Calculated properties

## LiCuSe (P63/mmc)
DFT (PBEsol) results
formation energy per atom: -0.62 eV per atom

## VNbMgO6 (Cm)
PET-OMat-S (machine-learned potential) results
V/N: 12.3 Å³ per atom

## LaFeO3 (Imma)
r2SCAN meta-GGA results
formation energy per atom: -2.72 eV per atom
experiment: LaFeO3 (Pnma): formation enthalpy = -1351 kJ/mol (compiled experimental thermochemistry)

## SnS2, isolated sheet
r2SCAN meta-GGA results
electron affinity: 5.15 eV

## FeSrBa2O6 (I4/m)
HSE06 hybrid DFT results
maximum site-projected spin moment: 2.690 μ_B

## Cr4Ga (I4/m)
DFT (PBEsol) results
bulk modulus K: 244 GPa

## CuInSb (I4mm)
HSE06+D3(BJ) results
remark: doubtful: it includes the strain energy of another functional's geometry
formation energy per atom: 0.14 eV per atom

## ordered HfGe0.75Sn0.25 (Cmm2)
LAK results
calculated band-gap energy: 0.00 eV

## In3Ta5 (Cmmm)
PET-OMAD-S (machine-learned potential) results
formation energy per atom: 0.11 eV per atom

## C32H16B2Co2O8 (P-1), uniaxial [100] strain of +3.6%, laterally clamped
rVV10 results
remark: doubtful: the result may have an error that comes from the set-up or the analysis
maximum first-shell C–neighbour separation r_max: 1.549 Å

## D024 Pt3Ti
mBEEF results
DOS near E_F (about ±0.4 eV): 0.490 states/eV per atom

## Fe3Cr (Pm-3m)
DFT (PBEsol) results
remark: doubtful
formation energy per atom: 0.00 eV per atom